C24H20Cl2O2 (P-1): theory against experiment

### Volume
| source | value | notes |
|---|---|---|
| r²SCAN+rVV10 | 9.62 Å³/atom | calculated |
| lab | 10.53 Å³/atom | 293 K, diffraction |